At the r2SCAN+rVV10 level, K2HF (P4/mmm) shows an average volume per atom of 19.7 Å^3/atom.

According to rSCAN, B3 beryllium telluride has an average volume per atom of 22.6 Å^3/atom.

When W (Im-3m) is measured, the shear modulus is 160 GPa (isotropic-solid value), the Young's modulus is 407 GPa (bcc, 298 K), the C11 is 523 GPa (single crystal, 293 K), the C12 is 205.1 GPa (295 K, ultrasonic interferometry) and the C44 is 151 GPa (bcc, single crystal, 298 K). According to DFT (PBE), wolfram (W) has a Voigt–Reuss–Hill shear modulus of 144.6 GPa, an E_VRH of 375.9 GPa, a C11 of 527.6 GPa, a C12 of 206.2 GPa, a C44 of 134.7 GPa and a frequency of the highest optical mode at Γ in the computed cell of 174.7 cm-1.

Experimentally, unstrained KTaO3 (Pm-3m) has a smallest direct gap of 4.35 eV (single crystal, spectroscopic ellipsometry). According to GW (G₀W₀@PBE), KTaO3 (Pm-3m) (+2% biaxial strain in the (001) plane, other dimensions held) has a calculated direct gap E_g,dir of 3.926 eV.